Simulation summary

Q: What does SevenNet-0 (machine-learned potential) give for RuVSi4 (P4/mmm)?
A: The shear modulus (Hill average) is 51.80 GPa, the Young's modulus (Hill average) is 138.7 GPa, the elastic constant C11 is 183.7 GPa, the elastic constant C12 is 156.0 GPa, the elastic constant C13 is 95.08 GPa and the elastic constant C33 is 232.2 GPa.

Q: What does PBE give for NaF2H (R-3m)?
A: The formation energy is -2.25 eV per atom.
Measurements on it find a formation enthalpy of -906 kJ/mol (298 K).

Task: estimate the rSCAN result for Ga7Te10 (R32) (at 6 GPa).
Answer: calculated band gap 0.98 eV

Task: estimate the PBEsol result for InGa3Al2P2As4 (P1) (+2% axial strain in the [100] direction).
Answer: hole mass (harmonic mean over directions) 0.163 m_e, energy relative to the unstrained cell 3.003 meV/atom and uniaxial stress, positive in tension 2.128 GPa

Task: estimate the r2SCAN+rVV10 result for 1T-titanium(IV) selenide.
Answer: volume 22.1 Å³ per atom
Experiment gives it a volume of 21.60 Å³/atom (diffraction).

Q: What does r²SCAN give for ordered Zn0.5Cd0.5Ga0.5Al1.5O4 (R3m)?
A: The calculated band gap is 3.54 eV.

Task: estimate the PET-OMat-S (machine-learned potential) result for Al3In (I4/mmm) (+1% biaxial strain in the (001) plane) (remark: without LO-TO splitting).
Answer: highest zone-center phonon frequency 236 cm⁻¹

Task: estimate the HSE06 result for w-boron nitride (P63mc).
Answer: calculated band gap 6.54 eV
In experiments on BN (hexagonal, P63/mmc), the band gap is 6.4 eV (approximate).